Calculated properties

Nb2Mo3Ga3 (P63/mcm) / r2SCAN / net magnetization: 0.00 μ_B/atom
ZrAu2 (I4/mmm) / r2SCAN / density: 14.32 g/cc / ΔE vs. competing phases: -36 meV atom⁻¹ / cohesive energy per atom: 4.79 eV atom⁻¹ / N(E_F): 0.34 per eV per atom
Lu6Cu23 (Fm-3m) / r2SCAN / signed spin polarisation of the current (majority +, minority −): 0.00 % / lowest Drude plasma frequency in any crystal direction: 3.93 eV / max. eigenvalue of the ω_p tensor: 3.93 eV / resistivity–mean free path product: 13.7 10⁻¹⁶ Ω m² / ρλ figure of merit along the optimum axis: 13.7 10⁻¹⁶ Ω m² / resistivity times electron mean free path along the axis where the product is largest: 13.7 10⁻¹⁶ Ω m²
FeSi2 (P4/mmm) / r2SCAN / cell volume per atom: 12.2 Å^3/atom; vs measured: volume = 12.88 Å³/atom (diffraction)
Ni3PdSn4 (P2_1/m) / r2SCAN / ΔH_f: -0.27 eV atom⁻¹
Mg16SbS15 (Fmm2) / r²SCANh (remark: the magnetic order is undecided) / net magnetization: 0.03 μ_B/atom
MnCo4(121) (I4/m) / RPBE / energy of hydrogen adsorption with the revised Perdew–Burke–Ernzerhof (RPBE) functional: -0.51 eV / OH adsorption energy (RPBE): -0.34 eV / RPBE-calculated ΔE_ads(H) − ΔE_ads(OH): -0.17 eV
GdZn (Pm-3m), (110) surface / r2SCAN (remark: on (110), nearest to Gd and Zn) / r²SCAN barrier height ΔE‡ for dissociating adsorbed H2O: 0.26 eV / final-state energy for H2O dissociation onto adjacent sites (r2SCAN): -2.37 eV / E_TS for H2O dissociation in r2SCAN: -0.528 eV
Hf3NbO (Pm-3m), (111) surface / r²SCAN+rVV10 / surface energy: 2.26 J/m2
InGa2N3 (Cmc21) / r2SCAN / energy separation to the next conduction band at the CBM: 2.68 eV / smallest energy separation to the next band among states near the valence band maximum: 0.00 eV / minimum eigenvalue of the hole effective-mass tensor: 1.40 m_0 / hole effective mass in the heaviest direction: 1.81 m_0 / depth of the highest opposite-spin valence state below the valence band maximum: 0.00 eV / VB1–VB2 splitting at the VBM: 0.00 eV
Ti6Ga2C (P4/mmm) / r2SCAN / bulk modulus B: 136 GPa
Pt7In (Fm-3m) / r2SCAN / bulk modulus B: 244 GPa
Gd7Ti8O26 (P1) / r²SCAN+U / O vacancy formation energy E_vac at the surface: 4.18 eV
Sr17Cu18HgP18 (P-3m1) / HSE06 / cell volume per atom: 20.8 Å^3/atom
Lu3NbO7 (C222_1) / derived from a search for surface states (r²SCAN) / semilocal E_g(surface)/E_g(bulk): 98 %
K3In2Te4 (Pnnm), (121) surface / r2SCAN / surface energy: 0.18 J/m2
CsAuTe (Pmma) / r²SCAN+rVV10 / net magnetization: 0.00 μ_B/atom
chalcopyrite MgGeAs2 / HSE06 / calculated minimum direct band gap: 1.41 eV / calculated fundamental gap including spin–orbit effects: 1.35 eV
Ca8Ti7GeO24 (I4/m), (102) surface / r2SCAN / surface energy: 1.64 J/m2
Sc3Te(130) (Cmcm) / r2SCAN / vacuum work function: 3.28 eV
Pd3Tl2Se2 (R-3m) / r2SCAN / ΔH_f: -0.40 eV atom⁻¹
ZnSiBiSb(10-14) (R3m) / r²SCAN+rVV10 / surface energy: 0.43 J/m2
BaPbTi2O6 (Amm2) / r2SCAN / density: 6.82 g/cc / ΔE vs. competing phases: 3 meV atom⁻¹ / cohesive energy per atom: 6.09 eV atom⁻¹
Mg17Zn9NiO27 (R3m), (01-12) surface / r2SCAN / surface energy: 0.99 J/m2
BS (R3m) / optB86b-vdW / density: 2.60 g/cc / ΔE vs. competing phases: 10 meV atom⁻¹
LuInO3 (P6_3cm) / HSE06 / calculated minimum direct band gap: 3.60 eV / calculated fundamental gap including spin–orbit effects: 3.36 eV / density: 8.27 g/cc / ΔE vs. competing phases: 25 meV atom⁻¹; vs measured: density = 8.3 g/cm³
IrTe2 (C2/m) / r²SCAN+rVV10 / calculated band gap E_g: 0.00 eV; vs measured: band gap = 0 eV (a metal, no gap)
Zr3SnO8 (P1), no spin / r2SCAN / density: 6.07 g/cc / cohesive energy per atom: 6.83 eV atom⁻¹
Ba3Pb2(BO3)3Br (C222_1) / r2SCAN / cell volume per atom: 16.9 Å^3/atom
HoPtSn (P-62m) / r2SCAN (remark: 4f levels left out) / calculated band gap E_g: 0.00 eV
HfHg7As16 (P1) / r²SCAN+rVV10 / density: 7.97 g/cc / ΔE vs. competing phases: 143 meV atom⁻¹ / cohesive energy per atom: 2.50 eV atom⁻¹ / N(E_F): 0.12 per eV per atom
AgCd2GaSe4 (I-42m), (102) surface / r²SCAN+rVV10 / surface energy: 0.49 J/m2